DFT results

Cr3 Mo4 N8 Ti1 in P3m1, under 4 GPa pressure
functional: LDA
N(E) within ~0.4 eV of E_F: 0.553 states/eV per atom

Bi2 Pb1 Se4, 2D sheet
functional: r2SCAN
conduction band minimum below the vacuum level: 5.0 eV

CdHgBr4, sheet, +0.8% uniaxial strain in its plane, at right angles to a shortest lattice vector
functional: PBE
energy relative to the unstrained structure: 0.094 meV per atom
σ_2D (uniaxial, tensile positive): 0.121 N/m

hexagonal Gd2O3 in P-3m1
functional: HSEsol
largest local magnetic moment (spin contribution): 6.851 Bohr magnetons

Cd2 F6 Mg1 in P-3m1
functional: PBEsol
volume per atom: 12 A^3/atom

O4 Si1 Zr1 in P-6m2, at the lattice parameters of GeSiO4
functional: r2SCAN
electron effective mass: 0.68 m_e

Ge1 Hf1 Si1 V1 in Pmm2, +1.2% equibiaxial strain in (001)
functional: PBEsol
maximum first-shell bond length around hafnium: 2.997 Å
strain component in the direction normal to (001): -1.486 %

rock-salt LuS in Fm-3m
functional: optB88-vdW
single-crystal elastic constant C44: 20.81 GPa
polycrystalline Poisson's ratio ν (Hill average): 0.314
polycrystalline longitudinal elastic wave velocity v_l: 4.450 km s⁻¹
aggregate shear-wave velocity V_S: 2.315 km s⁻¹
Debye temperature Θ_D from the average sound velocity: 287.8 K

Ba2 La1 O6 Ta1 in C2/m, +1% equibiaxial strain in (001)
functional: PBEsol
energy relative to the unstrained structure: 1.621 meV per atom
average in-plane stress (tensile positive): 1.735 GPa

SnGe2 in Pnnm
functional: PET-OMAD-S (machine-learned potential)
remark: doubtful: it relaxed to a cell whose proportions differ from the given one's by over 8%
lowest q = 0 optical phonon frequency ν_opt (minus sign if imaginary): -28.59 cm-1

F6 Li1 Pt1 in R-3
functional: PET-OMat-S (machine-learned potential)
volume per atom: 13 A^3/atom

Ge-I
functional: r2SCAN
theoretical band gap: 0.4 eV

Ge1 Ni1 Pd1 Si1 in P4mm, +0.8% equibiaxial strain in (100)
functional: PBEsol
N(E) within ~0.2 eV of E_F: 0.303 states/eV per atom
energy relative to the unstrained structure: 0.343 meV per atom
average in-plane stress (tensile positive): 0.563 GPa

Mg2Zn3CdO6 in Cm, -3% uniaxial strain along [010]
functional: SevenNet-0+D3(BJ) (machine-learned potential)
energy relative to the unstrained structure: 3.797 meV per atom
uniaxial stress (tension positive): -3.211 GPa

ordered Rb0.2Cs0.8I0.6Br0.4 in P4/mmm
functional: PBE
mass per unit volume: 4.162 g/cm^3
average nearest-neighbor distance ⟨d_NN⟩: 3.879 Å
unit-cell parameter a: 4.517 Å
unit cell dimension c: 22.63 Å
d_avg (I site to first-shell neighbours): 4.141 Å

rock-salt RbF in Fm-3m
functional: PBE
unit-cell parameter a: 5.743 Å
mass per unit volume: 3.663 g/cm^3
average nearest-neighbor distance ⟨d_NN⟩: 2.872 Å
shortest Rb–X distance (X in the first shell): 2.872 Å
maximum first-shell bond length around rubidium: 2.872 Å
experimental value: a = 5.64 Å (298 K), density 3.74 g/cm³ (rock-salt)

LiNiF4 in Cmmm
functional: PBE
remark: doubtful
net spin moment: 0.2 Bohr magnetons per atom

Cu1 Ga1 La4 O8 in C2/m
functional: PBEsol
unit-cell parameter a: 12.49 Å
b lattice parameter: 5.385 Å
unit cell dimension c: 5.724 Å
mass per unit volume: 7.044 g/cm^3
average nearest-neighbor distance ⟨d_NN⟩: 2.123 Å
β (conventional cell): 90.66 degrees

ZnSiO3 in Cm
functional: PBEsol
d_avg (Zn site to first-shell neighbours): 2.100 Å

Co2 Ni1 Pt1 in Cmmm
functional: r2SCAN
net spin moment: 1.2 Bohr magnetons per atom

Ca1 In1 in Pm-3m, ε_[111] = -2%, uniaxial
functional: LAK
N(E) within ~0.2 eV of E_F: 0.425 states/eV per atom
average electron speed at the Fermi level: 9.769 10⁵ m/s

Al2 Ba1 Mn2 O6 in I-42m
functional: PBE+U
net spin moment: 0.0 Bohr magnetons per atom

ordered Hf0.5Zr0.5GeO4 in I-4m2
functional: SevenNet-0+D3(BJ) (machine-learned potential)
volume per atom: 12 A^3/atom

O6 Sc1 Y3 in R-3
functional: r2SCAN
enthalpy of formation: -3.9 eV per atom

BeMg3Hg3S7 in R3m, +1.5% biaxial strain in the (0001) plane, other dimensions held
functional: LDA
reciprocal of the direction-averaged inverse hole effective mass: 0.291 m_e
energy relative to the unstrained structure: 3.958 meV per atom
average in-plane stress (tensile positive): 1.956 GPa

Ba2 O6 Ta1 Ti1 in P4/mmm
functional: MACE-MPA-0 (machine-learned potential)
Hill-averaged shear modulus G_H: 86.65 GPa
Young's modulus E in the Hill approximation: 216.8 GPa
single-crystal elastic constant C11: 292.2 GPa
single-crystal elastic constant C12: 99.24 GPa
single-crystal elastic constant C13: 87.53 GPa
single-crystal elastic constant C33: 199.8 GPa

3C-SiC in F-43m, +4.5% shear strain between [001] and [110]
functional: LDA (VWN)
theoretical band gap: 1.1 eV
experimental value: unstrained SiC (cubic, F-43m): band gap 2.39 eV (300 K)

rutile MnF2 in P42/mnm
functional: SevenNet-l3i5 (machine-learned potential)
volume per atom: 14 A^3/atom
experimental value: volume 13.11 Å³/atom (diffraction)

Au1 Lu1 Sn1 in F-43m
functional: r2SCAN
B_0: 96 GPa

MnTe in Cmc21
functional: vdW-DF2
remark: doubtful
reciprocal of the direction-averaged inverse hole effective mass: 1.515 m_e
experimental value: MnTe (hexagonal, P63/mmc): hole mass 0.35 m_e (single crystal, 2.5e+17 carriers per cm³, 100 K, p-type, from thermopower and resistivity)

Au6 Cd1 Se6 Zr1 in R3, under 2 GPa pressure
functional: PBEsol
electron effective mass: 0.13 m_e

Al1 Mg3 Ni4 Y16 in R3m
functional: PBE
volume per atom: 26 A^3/atom